Simulation summary

Compound; Space group; Case; Functional; Theoretical band-gap energy [eV]; experiment
ErCo2Si2; I4/mmm; -; TM; 0.00; -
TiSe2; P-3c1; sheet, 2 layers; r2SCAN+D3(BJ); 0.00; TiSe2 (P-3c1): band gap = 0.15 eV (film, 1 layer, 10 K, ARPES)
Zn2Zr4S(100) surface; C2/m, monoclinic; 8.9 Å film; HSE06; 0.00; -
Ni4PtFe2(010) surface; Cm, monoclinic; 6.4 Å film; PBEsol; 0.00; -
Ga2PdPtCa(100) surface; P4/nmm, tetragonal; 8.2 Å film; HISS; 0.00; -
Ni3Mn(100) surface; I4/mmm, tetragonal; 5.3 Å film; HSE06; 0.00; bulk Ni3Mn (ordered fcc, Pm-3m): band gap = 0 eV (metallic, no gap)
TaInOBr4; C2, monoclinic; 2D sheet, 1 layer; HSE06; 1.68; -
In4NiSr(110) surface; Cmcm, orthorhombic; 8.6 Å film; r²SCAN; 0.00; -
Ga2ZnS2TeSe; P1, triclinic; -; LDA+U; 1.38; -
Al8Ru5CoPt2; I4/mmm, tetragonal; -; PBEsol+DMFT; 0.00; -
CdZnCu4Si2S4Se4; P1, triclinic; -; r²SCAN; 1.13; -
Cd2SeTe; Pmc21; (010) surface, 7.7 Å film; LDA; 0.99; -
Hf2CN(110) surface; P4/nmm, tetragonal; 4.6 Å film; HSE06; 0.00; -
RbIF; -; (101)-cut slab, about 8 Å thick (on the ordered crystal's own axes), with K for the outermost Rb; r²SCAN; 1.89; -
AlBaSiF(100) surface; P4/nmm, tetragonal; 4.2 Å film; HSE06; 1.07; -
MoW3N4; Pmn2_1, orthorhombic; -; HSE06; 0.00; -